First-principles data

SCAN+rVV10 gives perovskite AlTi3N ((111) in-plane biaxial strain of -1.5%) a volume of 13.7 Å^3/atom. GGA-PBEsol predicts that ordered Na0.5Li0.5ScS2 [No. 156] has a volume of 18.7 Å^3/atom. GGA-PBEsol predicts that NbHfCa2Se6 [No. 123] has a volume of 26.0 Å^3/atom. GGA-PBEsol gives 2H-BaNiO3 [P63/mmc] (-2% biaxial strain in the (0001) plane) a volume of 12.5 Å^3/atom. When unstrained BaNiO3 (P63/mmc) is measured, the volume is 13.20 Å³/atom (diffraction). GGA-PBEsol gives Al4CuMo5 [No. 123] a volume of 14.7 Å^3/atom. GGA-PBEsol gives Al12Pt3Co [No. 123] ((001) in-plane biaxial strain of -0.75%) a volume of 14.3 Å^3/atom. r²SCAN predicts that Nb2Pb3O8 [No. 166] has a volume of 16.2 Å^3/atom. r²SCAN gives Nb2W3Ni [C2] (at 8 GPa) a volume of 15.5 Å^3/atom. PET-OMAD-S (machine-learned potential) predicts that SnAu6Ti [No. 12] has a volume of 17.5 Å^3/atom. PET-MAD-S 1.6 (machine-learned potential) gives GaW3C2 [No. 194] ((0001) in-plane biaxial strain of -2.4%) a volume of 12.1 Å^3/atom. HSE06+D3(BJ) predicts that La2OS2 [P4/nmm] has a volume of 23.2 Å^3/atom. GGA-PBEsol predicts that Fe2TiSr3O9 [No. 123] (uniaxially strained by -1.6% along [110]) has a volume of 11.1 Å^3/atom. GGA-PBEsol predicts that GaPtRuMn [No. 160] has a volume of 13.7 Å^3/atom. GGA-PBEsol gives MoV5 [No. 164] a volume of 13.3 Å^3/atom. GGA-PBEsol predicts that Ir2MgSe6 [No. 65] has a volume of 21.4 Å^3/atom. GGA-PBEsol gives orthorhombic VCaO3 (at p = 8 GPa) (remark: doubtful) a volume of 10.1 Å^3/atom. r²SCAN predicts that Ga3Zn4CuY2 [No. 115] ((100) in-plane biaxial strain of +1%) has a volume of 17.8 Å^3/atom. r²SCAN-L gives ordered Hf0.5Ti0.5SiC2 [No. 156] a volume of 12.4 Å^3/atom. GGA-PBEsol predicts that LiAg8 [No. 164] has a volume of 16.5 Å^3/atom. MACE-MPA-0 (machine-learned potential) gives NiPtRh4 [No. 6] a volume of 13.9 Å^3/atom. GGA-PBEsol gives Au2CdSiS4 [I-42m] a volume of 21.3 Å^3/atom. r²SCAN+D3(BJ) gives IFCl2 [No. 2] a volume of 26.3 Å^3/atom. GGA-PBEsol gives Sn4Ag2Au [No. 12] ((001) in-plane biaxial strain of +1.5%) a volume of 23.1 Å^3/atom. HSE predicts that K2SnSeTe [P21/m] has a volume of 39.9 Å^3/atom. PET-OMat-S (machine-learned potential) gives Ru3Ni3Ge2Si2 [Cm] a volume of 14.1 Å^3/atom. r²SCAN gives ZnHgPb3S5 [No. 160] a volume of 29.5 Å^3/atom. GGA-PBEsol predicts that Ag4In4Se5S3 [P1] (+2% biaxial strain in the (001) plane) has a volume of 26.4 Å^3/atom. r²SCAN predicts that BiLa3Se2 [No. 164] has a volume of 31.1 Å^3/atom. r²SCAN predicts that NiAl3 [Pmmm] (-0.8% biaxial strain in the (010) plane) has a volume of 13.6 Å^3/atom. DFT-LDA gives TiSnBa2O6 [No. 123] (initial space group P4/mmm) a volume of 13.0 Å^3/atom. WC gives Ca2CuO3 [Immm] (at 5 GPa) a volume of 11.9 Å^3/atom. Measurements on Ca2CuO3 (Immm) at ambient pressure find a volume of 12.56 Å³/atom (diffraction). MACE-MPA-0 (machine-learned potential) predicts that MgLa2GeO6 [R-3] has a volume of 12.1 Å^3/atom.